DFT results

## PbFCl-type lanthanum oxide iodide [P4/nmm]
DFT (r2SCAN) results
remark: doubtful
hole conductivity effective mass (directional harmonic mean): 0.816 m₀

## rhombohedral CuGaCr2Se6 [R3], uniaxial strain ∥ [0001]: +1%
HSEsol results
calculated energy band gap: 0.00 eV

## orthorhombic Al4PAsSb2 [Ama2]
DFT (LDA) results
atomic volume: 24.8 Å3/atom

## hexagonal MgZn2O3 [P63mc], (10-10) in-plane biaxial strain of +2%
DFT (PBE) results
remark: doubtful: the differences between the cells may be largely numerical noise or rounding
electron effective mass: 0.21 m₀

## rhombohedral HfZrCN [R3m], (0001) in-plane biaxial strain of -0.8%
DFT (PBEsol) results
atomic volume: 11.9 Å3/atom

## cubic BaPbFeBiO6 [F-43m]
LAK results
calculated energy band gap: 0.00 eV

## cubic barium titanium oxide (BaTiO3) [Pm-3m], lattice fixed to that of BaSnO3
DFT (LDA) results
calculated energy band gap: 1.57 eV
lab value: unstrained BaTiO3 (Pm-3m): band gap = 3.41 eV (thermal gap from high-temperature equilibrium conductivity (above 600 C), conductivity minimum vs PO2)

## monoclinic GeSi3O8 [C2]
hybrid DFT (HSE06) results
calculated direct gap Eg,dir: 6.563 eV

## ZnSnO3 [R-3], on the lattice of ZnGeO3
HSE06@PBE results
calculated direct gap Eg,dir: 3.951 eV
lab value: unstrained ZnSnO3 (R-3): optical gap = 3.7 eV (at an unstated temperature, by optical absorption)

## NiAs-type PtSb [P63/mmc]
DFT (PBEsol) results
atomic volume: 20.6 Å3/atom
lab value: volume = 20.10 Å³/atom (diffraction)

## orthorhombic ScCuOSe [Pmm2]
optB88-vdW results
atomic volume: 16.2 Å3/atom

## YSc2N3 [C2/m]
DFT (LDA) results
remark: doubtful: it includes the strain energy of another functional's geometry
formation enthalpy: -2.27 eV per atom

## zinc-blende ZnS
DFT (LDA) results
formation enthalpy: -0.95 eV per atom
lab value: formation enthalpy = -1.068 eV/atom (zincblende, 298.15 K)

## monoclinic CuInBr4 [P2/m]
DFT (LDA) results
compression modulus: 25 GPa

## monoclinic Sn2CSiO8 [C2], (100) in-plane biaxial strain of +3%
DFT (PBE) results
unit-cell edge length a: 6.724 Å
unit-cell edge length b: 7.005 Å
cell length c: 7.541 Å
crystallographic density Dx: 3.793 g/cc
mean nearest-neighbor separation: 1.599 Å
minimum first-shell distance around Sn: 1.965 Å

## tetragonal SnGeAs2 [I-42d]
DFT (PBEsol) results
formation enthalpy: 0.14 eV per atom